Compound & Symmetry & System & Functional & Remark & Magnetic moment per atom [μB/atom] & experiment \\
\hline
VPt$_{2}$Se$_{4}$Te$_{2}$ & #12 & - & r²SCAN+SOC & - & 0.2 & - \\
Mn$_{2}$CoGe & #216 & -0.75% uniaxial deformation along [001] & PBEsol+SOC & doubtful & 0.7 & unstrained Mn2CoGe (F-43m): saturation moment per atom 0.7475 μB (polycrystal, 5 K, SQUID) \\
CuGeF$_{6}$ & #2 & under biaxial strain of -1.5% in the (001) plane & HSE06 & - & 0.1 & - \\
CoCu$_{4}$ & #12 & - & MS-B86bl & - & 0.4 & - \\
CePdGa$_{6}$ & #123 & - & PBEsol+U+SOC & - & 0.0 & saturation moment per atom 0.1375 μB (layered tetragonal, single crystal, in a saturating field, 2 K, SQUID magnetization) \\
Ba$_{2}$CuNiO$_{4}$ & #12 & under biaxial strain of -2% in the (001) plane & SCAN0 & - & 0.1 & - \\
SrCuO$_{6}$I & #149 & +0.75% uniaxial deformation along [1$\bar{1}$00] & r²SCAN & doubtful: two programs disagree under PBEsol & 0.2 & - \\
Mg$_{3}$NiO$_{4}$ & #221 & +3% axial strain along [110] at fixed cross-section & PBEsol & - & 0.0 & - \\
HfCrSi2C4 & P3m1 & on the lattice of HfMoSi2C4 & LDA & - & 0.2 & - \\
VCo3Al2 & P4/mmm & -2.4% uniaxial strain along [001] & r²SCAN & - & 0.4 & - \\
CaReF$_{6}$ & #148 & under biaxial strain of +2% in the (11$\bar{2}$0) plane & LDA & - & 0.4 & - \\
CrCuTe$_{4}$ & #10 & (100)-plane biaxial strain: +3%, cell clamped out of plane & HSEsol & - & 0.5 & - \\
Co$_{4}$PtNi & #191 & - & r²SCAN & - & 1.5 & - \\
Ca$_{3}$Fe$_{2}$O$_{5}$ & #71 & - & r²SCAN+rVV10 & - & 0.7 & - \\
Mg$_{5}$TiGa$_{2}$ & #21 & - & SOGGA & - & 0.1 & - \\
BaSr2FeO5 & Immm & - & optB86b-vdW+U & - & 0.4 & - \\
Co$_{9}$Al$_{2}$Ga & #71 & - & SOGGA & - & 1.0 & - \\
GdGeO & C2/m & on the lattice of GdSiO & HSE06 & - & 0.0 & - \\
D022 VPt$_{3}$ & - & under biaxial strain of +2% in the (100) plane & BEEF-vdW & - & 0.2 & unstrained VPt3 (I4/mmm): saturation moment per atom 0.025 μB (4.2 K, high-field magnetization to 150 kOe) \\
Eu2O2Se & P-3m1 & -3% uniaxial strain along [11-20], other dimensions held & SCAN+rVV10 & - & 2.4 & - \\
Mn$_{2}$OSe & #156 & at p = 1 GPa & r²SCAN & - & 2.5 & - \\
VAu4 & C2/m & - & r²SCAN & - & 0.0 & VAu4 (I4/m): saturation moment per atom 0.2 μB (0 K, approximate value, ordered alloy) \\
Mg$_{2}$Mn$_{5}$STe$_{6}$ & #160 & with the lattice vectors of Mg$_{2}$Zn$_{5}$STe$_{6}$ & PBEsol & - & 1.7 & - \\
VFeCoAl & F-43m & - & optB88-vdW+SOC & - & 0.2 & - \\